Computed values

Task: estimate the HSE06 hybrid DFT result for NaTe in R3m.
Answer: density ρ 3.852 g/cm^3, average nearest-neighbor distance 3.002 Å, a 4.994 Å, lattice parameter c 18.03 Å and d$_{avg}$ (Te site to first-shell neighbours) 2.813 Å

Task: estimate the DFT (PBEsol) result for Mn$_5$Al$_2$ in R-3m (remark: doubtful).
Answer: N(E) within ~0.2 eV of E$_F$ 0.942 states/eV per atom, spin polarisation in the vicinity of the Fermi level 40.07 %, arithmetic mean of the Voigt and Reuss shear moduli 95.40 GPa, modulus of elasticity (Hill average) 246.5 GPa, elastic tensor component C$_{11}$ 328.3 GPa and elastic tensor component C$_{12}$ 102.9 GPa

Q: What does HSE06 hybrid DFT give for Cu$_2$Zn$_3$ in P-3m1 (at the lattice parameters of Cu$_2$Al$_3$)?
A: The theoretical bandgap energy is 0.0 eV.

Task: estimate the DFT (PBEsol) result for Ba$_2$ZnO$_2$I$_2$ in C2/m.
Answer: theoretical E$_g$^dir 3.587 eV

Task: estimate the HSE06 hybrid DFT result for LaAuZnGa2 in I-4m2.
Answer: ΔE$_f$ -0.7 eV per atom

Q: What does HSE06 hybrid DFT give for CaAg2SiS3Se in P1?
A: The theoretical E$_g$^dir is 2.254 eV.

Q: What does DFT (PBEsol) give for RbCd4P2As in R-3m?
A: The volume is 25 Å^3/atom.

Q: What does r²SCAN+D3(BJ) give for 1T-VSe$_2$ in P-3m1 (uniaxial strain ∥ [0001]: +1%)?
A: The average lateral strain is -0.103 %.

Task: estimate the OFR2 result for HfTiAg$_2$ in P4mm.
Answer: ΔE$_f$ -0.1 eV per atom

Q: What does PBEsol+D3 give for Cs$_2$MgH$_4$ in I4/mmm (-1.2% biaxial strain parallel to (100))?
A: The strain energy E$_s$ is 0.734 meV per atom and the direction-averaged in-plane stress σ$_{ip}$ (positive for tension) is -0.584 GPa.

Q: What does HSE06 hybrid DFT give for Li$_4$BaSb$_2$ in R-3m?
A: The frequency of the lowest Γ-point optical mode (negative values denote imaginary frequencies) is 61.71 cm⁻¹.

Q: What does DFT-LDA give for In$_3$TiAl$_2$Sb$_6$ in Pmm2?
A: The theoretical bandgap energy is 0.0 eV.

Task: estimate the DFT (PBEsol) result for Lu$_2$HfO$_5$ in C2/c.
Answer: volume 13 Å^3/atom

Q: What does SG4 give for GeSi$_6$C in P3m1 (remark: without LO-TO splitting)?
A: The ω$_{max}$(Γ) is 631 cm⁻¹.

Q: What does PBEsol+DMFT give for Sc$_2$CoAl$_8$ in P4/mmm?
A: The largest lasting magnetic moment of any d shell in the paramagnetic regime is 0.067 μB, the largest instantaneous d-shell moment m$_{inst}$ is 1.298 μB and the quasiparticle mass enhancement is 1.055.

Task: estimate the r²SCAN+D3(BJ)+SOC result for MgZnSeTe in Cc.
Answer: reciprocal of the direction-averaged inverse hole effective mass 0.393 m_0 and Zn$_2$SeTe–Mg$_2$SeTe mixing energy (I-42d endmembers as reference) 12.59 meV per atom

Task: estimate the PBEsol+SOC result for TiPtO$_4$ in I4$_1$md.
Answer: CBM effective mass 0.98 m_0

Q: What does DFT (PBEsol) give for La4Cu3Ge in Pmm2?
A: The density ρ is 7.053 g/cm^3, the average nearest-neighbor distance is 2.808 Å, the a is 4.148 Å, the cell length b is 4.292 Å, the lattice parameter c is 10.83 Å and the mean Cu–neighbor distance (9 nearest neighbors) is 2.979 Å.

Q: What does MS-B86bl give for NaMgCuSe$_2$ in P2/c (remark: doubtful)?
A: The reciprocal of the direction-averaged inverse hole effective mass is 1.087 m_0.

Q: What does PBEsol+D3(BJ) give for TlCl$_2$Br in Cm (P = 4.5 GPa)?
A: The volume is 24 Å^3/atom.

Q: What does PET-OMAD-S (machine-learned potential) give for Sc$_3$Bi$_2$ in R-3m (remark: without LO-TO splitting)?
A: The ω$_{max}$(Γ) is 256 cm⁻¹.

Q: What does MACE-MPA-0 (machine-learned potential) give for MgRuSn$_2$O$_6$ in C2/m?
A: The ΔE$_f$ is -1.6 eV per atom.

Q: What does r2SCAN meta-GGA give for SrSnHgO2Cl2 in Cm?
A: The static ε$_r$ is 13.

Task: estimate the r2SCAN meta-GGA result for α-SnS in Pnma (-2.25% uniaxial strain along [010]).
Answer: frequency of the lowest Γ-point optical mode (negative values denote imaginary frequencies) 37.28 cm⁻¹

Task: estimate the PET-OMAD-S (machine-learned potential) result for SrHg2Si2 in I4/mmm.
Answer: frequency of the lowest Γ-point optical mode (negative values denote imaginary frequencies) -40.45 cm⁻¹

Task: estimate the HISS result for W$_2$RuCu in Cmmm (at the lattice parameters of W$_2$RuPt).
Answer: N(E) within ~0.2 eV of E$_F$ 0.381 states/eV per atom

Task: estimate the WC result for K$_4$Na$_2$PAs in P-6m2 (at the lattice parameters of K$_4$Na$_2$PSb).
Answer: theoretical bandgap energy 0.2 eV

Q: What does DFT (PBEsol) give for KRbRuS$_2$Cl$_4$ in I-4m2 (remark: doubtful)?
A: The reciprocal of the direction-averaged inverse hole effective mass is 0.909 m_0.

Q: What does rVV10 give for InSbS$_3$ in C2/m (+1% biaxial strain parallel to (100))?
A: The volume is 26 Å^3/atom.

Q: What does PET-MAD-S 1.6 (machine-learned potential) give for Ba4GeP in P4/mmm?
A: The volume is 40 Å^3/atom.

Q: What does DFT (PBEsol) give for 3C-AlN (uniaxial strain ∥ [111]: +1.5%)?
A: The theoretical E$_g$^dir is 3.925 eV.
As measured, AlN (F-43m) has a smallest direct gap of 5.93 eV (film, spectroscopic ellipsometry).

Q: What does r2SCAN meta-GGA give for Na$_2$SnZrSe$_2$S$_2$ in P2/m?
A: The mean Se–neighbor distance (6 nearest neighbors) is 2.868 Å and the mean S–neighbor distance (6 nearest neighbors) is 2.879 Å.